Crystal, Space group, System, Method, Result, measured
Mn2Sr2OTe2F2, I4/mmm, -1% strain applied along the [110] axis, PBEsol+DMFT, calculated bandgap energy 3.04 eV, -
dimanganese nitride, P6_3/mmc, "biaxially strained by +3.6% in the (0001) plane, cell otherwise fixed", TPSS, "electronic density of states near the Fermi level (within about 0.2 eV) 0.926 states/eV per atom; strain energy per atom 47.50 meV/atom; average in-plane normal stress (+ tensile, − compressive) 22.65 GPa", -
ordered In0.2Ga0.8N, R3m, -, DFT-HSE06, calculated bandgap energy 1.84 eV, "In0.2Ga0.8N (alloy, P63mc): band gap = 2.66 eV (film, 45 nm, band-edge photoluminescence peak)"
D019 Co3Mo, -, -, DFT-r2SCAN, magnetic moment 0.48 Bohr magnetons per atom, -
PdCuV6, Pm-3, -, DFT-HSE06, V/N 13.1 Å3/atom, -
Cd2OTe, I-42d, -, DFT-HSE06, calculated bandgap energy 0.48 eV, -
ZrSnSi2O7, C2, -, DFT-HSE06, calculated minimum vertical band gap 4.232 eV, -
1T-PtS2, P-3m1, at 6 GPa, rSCAN, calculated bandgap energy 0.00 eV, PtS2 (P-3m1) at ambient pressure: band gap = 0.95 eV